Computed values

r²SCAN run on α-Al2O3 (R-3c) finished: formation energy from the elements = -3.3 eV atom⁻¹; vs experiment: formation enthalpy = -1675.7 kJ/mol (rhombohedral, 298 K)
PBE run on Ni3TeO6 (R3) finished: formation energy from the elements = -0.8 eV atom⁻¹; vs experiment: formation enthalpy = -1265 kJ/mol, or -1.311 eV/atom (powder, 298 K, transpiration vapour pressure)
vdW-DF-cx run on Lu5Ge3 (P63/mcm) finished: formation energy from the elements = -0.8 eV atom⁻¹; vs experiment: formation enthalpy = -745 kJ/mol (give or take 0.023, at 298 K)
rVV10 run on spinel ZnGa2O4 (Fd-3m) finished: formation energy from the elements = -1.9 eV atom⁻¹
r²SCAN+D4 run on Th7Rh3 (P63mc) finished: formation energy from the elements = -0.6 eV atom⁻¹; vs experiment: formation enthalpy = -757.3 kJ/mol, or -0.7849 eV/atom (hexagonal, 298 K)
HSE06 run on CaNb2O6 (Pbcn) finished: formation energy from the elements = -3.0 eV atom⁻¹; vs experiment: formation enthalpy = -3.0807 eV/atom (298 K)
PBE+D3 run on beta-NaFeO2 finished: formation energy from the elements = -1.5 eV atom⁻¹; vs experiment: formation enthalpy = -698.3 kJ/mol, or -1.809 eV/atom (orthorhombic, 298 K)
rVV10 run on LaCoGe3 (I4mm) finished: formation energy from the elements = -0.6 eV atom⁻¹